GGA-PBE predicts that YUAs2 [R-3m] has a net magnetization of 0.00 Bohr magnetons per atom. GGA-PBEsol predicts that CsMn2Sb2 [I4/mmm] has a net magnetization of 0.00 Bohr magnetons per atom. r²SCAN predicts that HgF4 [Cmce] has a net magnetization of 0.00 Bohr magnetons per atom. GGA-PBE predicts that Cs5AuSn4 [I-4] has a net magnetization of 0.00 Bohr magnetons per atom. HSE gives BiB2O3F3 [Cm] a net magnetization of 0.00 Bohr magnetons per atom. r²SCAN predicts that ordered Hg0.5Cd0.5O [Cm] has a net magnetization of 0.00 Bohr magnetons per atom. r²SCAN gives MnHg [Pnma] a net magnetization of 0.00 Bohr magnetons per atom. r2SCAN+rVV10 predicts that Cs3RbSrCl6 [R-3c] has a net magnetization of 0.00 Bohr magnetons per atom. r2SCAN+rVV10 predicts that KIn4Cl5 [P-1] has a net magnetization of 0.00 Bohr magnetons per atom. r2SCANh gives KAgC2O5 [P1] a net magnetization of 0.00 Bohr magnetons per atom. r²SCAN gives K2FeSe2 [Ibam] a net magnetization of 0.00 Bohr magnetons per atom. r2SCAN+rVV10 gives NaZnAs [P4/nmm] a net magnetization of 0.00 Bohr magnetons per atom. r²SCAN gives PaGeO4 [I41/amd] (remark: the magnetic order is undecided) a net magnetization of 0.17 Bohr magnetons per atom. GGA-PBE predicts that MgHfN2 [R-3m] has a net magnetization of 0.00 Bohr magnetons per atom. GGA-PBE gives CsNaSe [P4/nmm] a net magnetization of 0.00 Bohr magnetons per atom. HSEsol predicts that NbS4 [C2/c] has a net magnetization of 0.00 Bohr magnetons per atom. r²SCAN gives LaRu2C2 [I4/mmm] a net magnetization of 0.00 Bohr magnetons per atom. r²SCAN predicts that Mo3NiB3 [Cmcm] has a net magnetization of 0.00 Bohr magnetons per atom. r²SCAN predicts that UMoB4 [Pbam] (remark: the magnetic order is undecided) has a net magnetization of 0.29 Bohr magnetons per atom. GGA-PBE gives CrCl3 [R-3c] a net magnetization of 0.75 Bohr magnetons per atom. When CrCl3 (R-3) is measured, the saturation moment per atom is 0.72 μB (in a saturating field, magnetometry). HSE gives AlF3 [P6_322] a net magnetization of 0.00 Bohr magnetons per atom. r2SCANh gives CaLaH5 [P4/mmm] a net magnetization of 0.00 Bohr magnetons per atom. r²SCAN gives RbGeO(PO4) [Pna2_1] a net magnetization of 0.00 Bohr magnetons per atom. r²SCAN gives Mo2TcB2 [P4/mbm] a net magnetization of 0.00 Bohr magnetons per atom.